DFT results

formula & symmetry & case & theory & remark & result & experimental value \\
\hline
GeSb2Se2Te2 & - & two-dimensional crystal & PBE & doubtful: the gap is so narrow that the bands may be crossed or inverted & calculated smallest direct gap 0.322 eV & - \\
Hf3SnO8 & P-3m1 & - & PBE+D3(BJ) & - & density 7.807 g/cm³; mean distance to the nearest neighbour 2.103 Å; lattice constant a 3.226 Å; lattice constant c 18.46 Å; mean distance from the O site to its 3 nearest neighbours 2.103 Å & - \\
Mo4SSe7 & P3m1 & -2% biaxial strain in the (0001) plane & r2SCAN+D3(BJ) & - & volume 19.5 Å³/atom & - \\
monoclinic Ta5TiN3 & Cm & - & r2SCAN+rVV10 & - & calculated band gap 0.00 eV & - \\
tetragonal Co2Cu & P4/mmm & - & PBE & - & energy of formation 0.76 eV/atom & - \\
rock-salt GeS & - & - & PBE & - & volume 20.0 Å³/atom & GeS (Pnma): volume = 20.48 Å³/atom (diffraction) \\
orthorhombic LaTaO4 & Cmmm & - & PBEsol & without LO-TO splitting & top optical phonon 786 cm-1 & LaTaO4 (P21/c): highest zone-centre phonon = 832 cm⁻¹ (polycrystal, 97.5% dense, infrared reflectivity fit) \\
SnGe3O8 & Immm & +2.4% uniaxial strain along [010], other dimensions held & rigid-ion Morse (force field) & - & energy relative to the unstrained cell 8.034 meV/atom; uniaxial stress, positive in tension 10.26 GPa & - \\
orthorhombic ordered Ta0.5Nb0.5O2 & Cmmm & - & PET-OMat-S (machine-learned potential) & - & lowest optical phonon at the zone centre (negative if imaginary) 93.50 cm⁻¹ & - \\
trigonal Ga5AlN6 & P31m & -1% [11-20] uniaxial strain & PET-OMat-S (machine-learned potential) & - & volume 11.5 Å³/atom & - \\
tetragonal LuYAl2O6 & P4/mmm & - & SevenNet-l3i5 (machine-learned potential) & - & energy of formation -3.17 eV/atom & - \\
tetragonal ordered PbHf0.5Zr0.5O3 & I4mm & -1% (110) biaxial strain & PBEsol & - & volume 14.0 Å³/atom & - \\
4H-ZnS & P63mc & - & PET-OMAD-S (machine-learned potential) & - & lowest optical phonon at the zone centre (negative if imaginary) 56.07 cm⁻¹ & - \\
monoclinic SnSi2O6 & C2/c & -1% (100) biaxial strain & PBE & - & calculated band gap 3.35 eV & - \\
VS2 & - & sheet & PBE & doubtful & net moment 0.05 μB/atom & - \\
rhombohedral Ti4Co7Ge3Si3 & R3m & -3% (0001) biaxial strain & r²SCAN & - & mean in-plane stress, positive in tension -14.64 GPa & - \\